Simulation summary

tetragonal Mn3Sr2As2O2 (I-4m2), in the Ba2Mn3As2O2 lattice | HISS (remark: doubtful) | theoretical band gap Eg 1.0 eV
monoclinic LiNaH4O2BrI (Pm), under 4 GPa pressure | HSE06 | theoretical band gap Eg 5.3 eV
tetragonal CdPtW (P4/nmm), biaxial ε∥ = +3%, (001) plane | HSE06 | theoretical band gap Eg 0.0 eV
NaAcSbH (P-6m2) | DSH+SOC | theoretical band gap Eg 1.2 eV
cubic CuRh2Ge (Fm-3m) | HSEsol | theoretical band gap Eg 0.0 eV
cubic InAg7 (Fm-3m) | LDA | theoretical band gap Eg 0.0 eV
AgHg2BS4 (Pmn21) | HSE06 | theoretical band gap Eg 1.7 eV
wurtzite GaP, biaxial ε∥ = +1%, (11-20) plane | sX-LDA | theoretical band gap Eg 1.7 eV [observed: GaP (wurtzite, P63mc): band gap = 2.13 eV (nanostructure, 4 K)]
monoclinic In2TlRbCl4 (P2/m) | GW (G0W0@HSE06) | theoretical band gap Eg 3.8 eV
rhombohedral ordered Cs0.5K0.5Br (R-3m), under 1 GPa pressure | HSE06 | theoretical band gap Eg 5.6 eV
scheelite NbYO4, uniaxially strained by +1.5% along [001], zero transverse strain | HSE06 | theoretical band gap Eg 5.5 eV [observed: unstrained NbYO4 (C2/c): band gap = 4.1 eV]
CsRbLi2I4 (Imm2) | DSH | theoretical band gap Eg 6.3 eV
tetragonal NbLa2AsO8 (I-4m2), +2% biaxial strain in (100), no Poisson relaxation | revM11 | theoretical band gap Eg 11.4 eV
LaAu2Cd2 (I4/mmm), on the lattice of LaAu2Ag2 | HSE06 | theoretical band gap Eg 0.0 eV
monoclinic LaK3Br6 (C2/m) | RS-DDH | theoretical band gap Eg 7.1 eV
rhombohedral ordered GeS0.4Se0.6 (R-3m) | r2SCAN+SOC (remark: doubtful: so small a gap may close between the k-points) | theoretical band gap Eg 0.0 eV
hexagonal RhRu2 (P-6m2) | HSEsol | theoretical band gap Eg 0.0 eV
rhombohedral NiO (R-3m), uniaxially strained by -2.25% along [11-20], zero transverse strain | HSE06 (remark: doubtful: the k-points may have missed a band edge, or a crossing of bands) | theoretical band gap Eg 4.6 eV [observed: unstrained NiO (R-3m): band gap = 4.0 eV (powder, O K-edge x-ray emission and absorption)]
LuNi2B2C (I4/mmm), +0.5% uniaxial strain along [001] | HSE06 | theoretical band gap Eg 0.0 eV [observed: unstrained LuNi2B2C (I4/mmm): band gap = 0 eV (a metal, no gap)]
NiAs-type ScTe (P63/mmc), +2% uniaxial strain along [1-100], other dimensions held | HISS | theoretical band gap Eg 0.0 eV
orthorhombic ordered Mg0.6Cd0.4O (Immm) | r2SCAN | theoretical band gap Eg 1.9 eV
tetragonal CuAuPt2 (P4mm) | PBEsol | theoretical band gap Eg 0.0 eV
HfZrTiS6 (Cm) | DD-RSH-CAM | theoretical band gap Eg 1.4 eV
Cu5NiCo2 (I4/mmm) | LDA | theoretical band gap Eg 0.0 eV
hexagonal Ti3Sc (P63/mmc) | HSE06 | theoretical band gap Eg 0.0 eV
SrIr2B2N (I4/mmm), at 5 GPa | r2SCAN | theoretical band gap Eg 0.0 eV
rhombohedral Mg5SSeTe3 (R3m), [0001] axis strained uniaxially by +1.6% | HSE06 | theoretical band gap Eg 2.4 eV
Ti2CuGe (P4/mmm), -1% biaxial strain in the (001) plane | HSE06 | theoretical band gap Eg 0.0 eV
rhombohedral ordered BaSe0.5Te0.5 (R-3m) | HSE06 | theoretical band gap Eg 2.3 eV
trigonal ZrTi2Sr3O9 (P-3m1), biaxial ε∥ = +1.2%, (0001) plane | PBEsol | theoretical band gap Eg 2.1 eV
ScZrInGa (P4mm) | HSE06 | theoretical band gap Eg 0.0 eV
cubic CuPdScY (F-43m) | HSE06 | theoretical band gap Eg 0.0 eV